Simulation summary

We ran DFT-PBE on β-GaInO3(100) (slab thickness = 19.1 Å) (remark: doubtful: it includes the strain energy of another functional's geometry) and found that its surface energy σ is 0.44 J m⁻².

When a neutral nickel-site vacancy (site 2 of 2) in NiCoSi4 (Imma) (supercell size: 24 atoms) is calculated with DFT-PBE, the average outward displacement of the defect's nearest neighbors is -0.044 Å and the greatest distance moved by any host atom is 0.241 Å.

When a neutral germanium-site vacancy (next to 2 Si and 2 Sn) in SnSi3Ge4 (Pmm2) (supercell size: 32 atoms) is calculated with DFT-PBEsol, the computed energy of the lowest unoccupied state relative to the highest occupied state is 0.000 eV.

When SnCdCu2O4 (C2/m) is calculated with vdW-DF-cx, the formation enthalpy is -1.06 eV/atom.

We ran rev-vdW-DF2 on a 2D slab of ZrSSe (P3m1) (3-layer slab) (remark: doubtful) and found that its electron affinity is 5.38 eV.

When a 2D slab of SnHfS2Se2 (Pm) (2-layer slab) is calculated with SevenNet-0+D3(BJ) (machine-learned potential), the cleavage energy is 0.35 J m⁻².

We ran AM05 on PbGe(110) (F-43m) (slab thickness = 4.6 Å) and found that its electron affinity is 3.82 eV.

We ran DFT-PBEsol on a slab cut parallel to the (110) plane of BiPb (roughly 12 Å in thickness, a {100} face of the cubic parent, outermost lead substituted with zinc) and found that its electron work function is 4.27 eV.

When AlGaIn2N4 (Pm) is calculated with DFT-PBE, the isotropic shear modulus μ (Hill approximation) is 75.88 GPa, the E_VRH is 194.7 GPa, the excess enthalpy over a mechanical mixture of Pm Ga3AlN4 and Pm In3AlN4 is -1.138 meV per atom, the Poisson's ratio (Voigt–Reuss–Hill average) is 0.283, the empirical-model Hv is 11.46 GPa and the aggregate compressional wave velocity V_P is 6.511 km/s.

When a neutral nickel-site vacancy in Ni2Pd3PtSi3 (Amm2) (supercell size: 36 atoms) is calculated with DFT-PBEsol, the N(E) within ~0.4 eV of E_F is 0.246 states/eV per atom.

We ran HSE06@PBE on Al2GaN3 (Cm) and found that its computed largest gap near E_F is 4.407 eV and its computed energy of the lowest unoccupied state relative to the highest occupied state is 4.407 eV. In experiments on Al2GaN3 (alloy, P63mc), the band gap is 4.87 eV (film, optical transmittance and reflectance).

We ran PBE+D3 on a 2D slab of alpha-stannous oxide (2-layer slab) and found that its computed smallest valence-to-conduction band gap at the same k-point is 2.234 eV. Experimentally, bulk SnO (P4/nmm) has a smallest direct gap of 2.27 eV.